DFT results

Crystal & Space group & Theory & Result & observed \\
\hline
CaGaGeN$_{3}$ & Cc & HSE06 hybrid DFT & computed smallest direct gap 3.87 eV; computed electronic band gap E$_{g}$ with SOC included 3.86 eV; mass density 4.81 g cm⁻³; E$_{hull}$ (compound itself excluded from the hull) 1 meV atom⁻¹ & - \\
K3TaTe4 & I-43m & HSE06 hybrid DFT & computed smallest direct gap 1.86 eV; computed electronic band gap E$_{g}$ with SOC included 1.69 eV & - \\
Mg3HgSe4 & P-43m & HSE06 hybrid DFT & computed smallest direct gap 2.33 eV & - \\
Na$_{13}$Nb$_{4}$O$_{17}$ & P$\bar{1}$ & HSE06 hybrid DFT & computed smallest direct gap 3.18 eV & - \\
Ga$_{2}$AlS$_{4}$ & R$\bar{3}$m & HSE06 hybrid DFT & computed smallest direct gap 2.64 eV; computed electronic band gap E$_{g}$ with SOC included 2.43 eV & - \\
Na$_{4}$Si$_{3}$B$_{3}$O$_{12}$Br & P$\bar{4}$3n & HSE06 hybrid DFT & computed smallest direct gap 6.96 eV & - \\
Sr$_{2}$BiAlO$_{6}$ & R$\bar{3}$ & HSE06 hybrid DFT & computed smallest direct gap 2.60 eV; computed electronic band gap E$_{g}$ with SOC included 2.55 eV; mass density 6.78 g cm⁻³; E$_{hull}$ (compound itself excluded from the hull) 44 meV atom⁻¹ & - \\
Ag$_{4}$PbHgZn$_{4}$(AsO$_{4}$)$_{6}$ & C2 & HSE06 hybrid DFT & computed smallest direct gap 1.02 eV; computed electronic band gap E$_{g}$ with SOC included 0.93 eV & - \\
Y$_{2}$TeO$_{6}$ & P321 & HSE06 hybrid DFT & computed smallest direct gap 5.32 eV; computed electronic band gap E$_{g}$ with SOC included 5.20 eV & - \\
GdScS3 & Pnma & HSE06 hybrid DFT & computed smallest direct gap 1.14 eV & band gap = 2.1 eV (optical band gap) \\
LiLa$_{4}$AlO$_{8}$ & Cmmm & HSE06 hybrid DFT & computed smallest direct gap 3.89 eV; computed electronic band gap E$_{g}$ with SOC included 3.70 eV & - \\
BeZnSi$_{2}$As$_{4}$ & C2 & HSE06 hybrid DFT & computed smallest direct gap 1.72 eV; computed electronic band gap E$_{g}$ with SOC included 1.62 eV; mass density 4.42 g cm⁻³; E$_{hull}$ (compound itself excluded from the hull) 8 meV atom⁻¹ & - \\